Computed values

| crystal | space group | case | method | remark | result | lab value |
|---|---|---|---|---|---|---|
| Pu5Ru2Pt | I4/mcm | - | r²SCAN | - | volume 22.1 Å³ per atom | - |
| Sr7Mg16CdP16 | P-3m1 | - | GGA-PBEsol | - | volume 22.4 Å³ per atom | - |
| Zn2Ga2O5 (11-20) | R3m | - | HSE06, as a correction to r2SCAN | - | electron affinity by HSE06 4.03 eV; ionisation energy by HSE06 7.01 eV | - |
| Zn2SiO4-IV | - | neutral vacant O site | r²SCAN | - | energy of a vacancy of the most electronegative element 5.15 eV; change of the net moment by a vacancy 0.00 μB | - |
| defect chalcopyrite ZnGa2S4 | - | - | HSE06+D3 | - | formation energy -0.89 eV per atom | - |
| MnRhBi2Sb (010) | Cmmm | - | r2SCAN+rVV10 | - | surface energy 0.29 J/m² | - |
| Hg2GeSe4 | I-4 | - | HSE | - | calculated least direct gap 1.24 eV; calculated band gap with spin-orbit coupling 1.11 eV | optical gap 1.17 eV (at an unstated temperature, by diffuse reflectance), band gap 1.17 eV (low-temperature tetragonal) |
| V2Ru3Si | P-3m1 | - | r²SCAN | - | formation energy -0.53 eV per atom | - |
| CdIn2GeAs4 (102) | I-42m | - | r²SCAN | on (102), with the saddle 0.08 eV below the gas | barrier to splitting gaseous H2O in r2SCAN 0.00 eV | - |
| CuMgGaTe3 | Cm | (11-2) surface | r2SCAN+rVV10 | - | surface energy 0.53 J/m² | - |
| wurtzite MgS | P6_3mc | - | r²SCAN | - | density 2.06 g/cm³; energy above competing phases 23 meV/atom; cohesive energy 3.99 eV/atom | MgS (Fm-3m): density 2.66 g/cm³ (calculated from X-ray cell), cohesive energy 185 kcal/mol, or 4.01 eV per atom (298 K) |
| Ni3CuO | Pm-3m | - | r²SCAN | - | shear modulus 61 GPa; Young's modulus 165 GPa | - |
| Ag3Sn2Ge3P6 | I-43m | interstitial Pd atom | the study of a defect (r2SCAN, against HSE06's band edges) | - | defect's formation energy in mid-gap, under the growth that favours it 1.69 eV; interstitial's formation energy in mid-gap, from its element 0.53 eV | - |
| SrBi2O6 | P-31m | - | QSGW with the vertex | - | band gap by QSGW with the vertex 3.72 eV; least direct gap by QSGW with the vertex 3.88 eV | optical gap 1.93 eV (diffuse reflectance) |
| ScInS3 | I41/amd | - | HSE | - | calculated band gap 2.44 eV | - |
| L10 MnPt | - | - | r²SCAN | - | magnetic moment 0.00 μB per atom | - |
| LiGaSe2 | Pna2_1 | - | an optimally tuned hybrid (PBE-based, with a spin-orbit correction) | - | calculated excess of the least direct gap over the band gap, by the optimally tuned hybrid 0.00 eV | - |
| GdGaAl | P-6m2 | - | r²SCAN | - | shear modulus 54 GPa; Young's modulus 129 GPa | - |
| Lu17Al6CrO36 (-111) | P1 | - | r²SCAN | may be polar | surface energy 1.81 J/m² | - |
| Sc4P3Te (10-12) | P6_3/mmc | - | r²SCAN | - | work function 3.95 eV | - |
| Cu16Hg7RuSi8Te24S8 (11-1) | Cm | - | r2SCAN+rVV10 | may be polar | surface energy 0.50 J/m² | - |
| antifluorite K2O | - | - | HSE | - | formation energy -0.97 eV per atom | formation enthalpy -361.5 kJ/mol (298 K) |
| Sr2PdSn6 | Cmce | - | GGA-PBEsol | - | formation energy -0.52 eV per atom | - |
| BiScS3 (001) | Pnma | - | r2SCAN+rVV10 | - | ionization energy 6.08 eV | - |